CsYCoSe3 (No. 63) / DFT-HSE06 / calculated E_g: 2.21 eV
Li4Ir2GaPb (No. 122) / DFT-PBE / calculated E_g: 0.00 eV
As2Se2S (No. 12) / DFT-HSE06 / calculated E_g: 1.10 eV; vs experimental value: As2Se2S (amorphous): optical gap = 1.62 eV (298 K, glass; edge at 15% transmission, 0.178 cm thick (absorption about 8 cm-1), optical transmission)
NaAcTl2 (No. 225) / r2SCAN+rVV10 / calculated E_g: 0.00 eV
AgAlSiS4 (No. 7) / DFT-HSE06 / calculated E_g: 3.90 eV
Pt2NiGa (No. 139) / DFT-r2SCAN / calculated E_g: 0.00 eV
KNaO (No. 70) / DFT-HSE06 / calculated E_g: 3.14 eV
K2AgBSe4 (No. 2) / DFT-HSE06 / calculated E_g: 2.17 eV
Cs2LuScO4 (No. 164) / DFT-r2SCAN / calculated E_g: 2.92 eV
Rb3P7 (No. 76) / DFT-HSE06 / calculated E_g: 2.93 eV
TlSe-type TlInS2 (No. 140) / DFT-HSE06 / calculated E_g: 1.49 eV; vs experimental value: TlInS2 (layered, C2/c): band gap = 2.28 eV (fundamental absorption edge)
Cu2ZnTiTe4 (No. 121) / r2SCAN+rVV10 / calculated E_g: 0.43 eV
MgH2SO4F2 (No. 14) / DD-r2SCANH / calculated E_g: 12.02 eV
Be3Al4O9 (No. 8) / DFT-HSE06 / calculated E_g: 8.27 eV
CoCl2 (No. 14) / r2SCAN+rVV10 / calculated E_g: 1.29 eV; vs experimental value: CoCl2 (R-3m): optical gap = 3.35 eV (single crystal, charge-transfer absorption edge)
CsRbAt2 (No. 166) / DFT-HSE06 / calculated E_g: 3.96 eV
LiLuS2 (No. 141) / DD-r2SCANH with spin-orbit coupling / calculated E_g: 3.34 eV
NaHf2VF11 (No. 12) / DFT-r2SCAN / calculated E_g: 2.33 eV
Zn2P2Se6 (R-3) / r2SCANh / calculated E_g: 2.26 eV
NaAgAl2S4 (No. 7) / DFT-HSE06 / calculated E_g: 3.65 eV
TlBr (No. 19) / r2SCAN+rVV10 / calculated E_g: 2.66 eV; vs experimental value: TlBr (Pm-3m): band gap = 2.8 eV
BaTa2O6 (No. 123) / DFT-HSE06 / calculated E_g: 3.66 eV; vs experimental value: BaTa2O6 (orthorhombic): band gap = 4.1 eV
BaAl2TiO6 (C2/m) / DFT-HSE06 / calculated E_g: 4.89 eV
Li2Mn4Au3 (No. 39) / DFT-r2SCAN / calculated E_g: 0.00 eV